Calculated properties

We ran BLYP on HfMoN2 (P-6m2, no. 187) and found that its density of electronic states g(E) within roughly 0.2 eV on either side of the Fermi level is 0.631 states/eV per atom and its avg. Fermi velocity v_F is 2.801 10⁵ m/s. We ran PW91 on a B2NP(11-20) slab (R3m, no. 160) (8.7 Å thick) and found that its calculated direct gap E_g,dir is 0.975 eV. When marcasite-type RuSb2 is calculated with PET-MAD-S 1.6 (machine-learned potential), the mean atomic volume is 21.6 Å^3/atom. Experimentally, it has a volume of 21.05 Å³/atom (diffraction). When the Cu_i^0 defect in rhombohedral LaOF (24 atoms per supercell) is calculated with r2SCAN+rVV10, the net magnetic moment of the simulation cell (spin only) is 1 Bohr magnetons and the largest single-site spin moment (m_max) is 0.217 Bohr magnetons.